AgCrSe₂O₆ [Pna2₁, no. 33] by r2SCAN+U → mean atomic volume 13.8 Å³ per atom
CdTe [I4/m, no. 87] by r2SCAN+rVV10 → mean atomic volume 40.8 Å³ per atom [experiment: CdTe (F-43m): volume 34.01 Å³/atom (diffraction)]
Ir₂TiHf [P4/mmm, no. 123] by r²SCAN → mean atomic volume 16.1 Å³ per atom
Rb₃GeCl₇ [P4/mbm, no. 127] by r2SCAN+rVV10 → mean atomic volume 28.7 Å³ per atom
HfCdK₂Se₄ [P2/m, no. 10] by r2SCAN+rVV10 → mean atomic volume 26.5 Å³ per atom
SrCaCu2 [Amm2] by r²SCAN → mean atomic volume 26.0 Å³ per atom
AuRh₄Sc₅ [P4/mmm, no. 123] by r²SCAN → mean atomic volume 17.1 Å³ per atom
TcBiBa₂O₆ [I4/m, no. 87] by r²SCAN → mean atomic volume 15.3 Å³ per atom
Sc₅Se₄ [I4/m, no. 87] by r²SCAN → mean atomic volume 23.2 Å³ per atom
Sc₂CaPo₄ [P2/m, no. 10] by r2SCAN+rVV10 → mean atomic volume 33.4 Å³ per atom
YSbAs₂ [Pm, no. 6] by r2SCAN+rVV10 → mean atomic volume 25.4 Å³ per atom
ZnRhLa₆ [I4/mmm, no. 139] by r²SCAN → mean atomic volume 31.2 Å³ per atom
Pd₃RhGe₄ [Pm, no. 6] by r²SCAN → mean atomic volume 15.8 Å³ per atom
Sn₃IrV₁₂ [Pmmm, no. 47] by r²SCAN → mean atomic volume 14.8 Å³ per atom
WTaMg₂O₆ [R3, no. 146] by r2SCAN+U → mean atomic volume 11.1 Å³ per atom
Zn3Al2Te6 [R3] by r2SCAN+rVV10 → mean atomic volume 29.8 Å³ per atom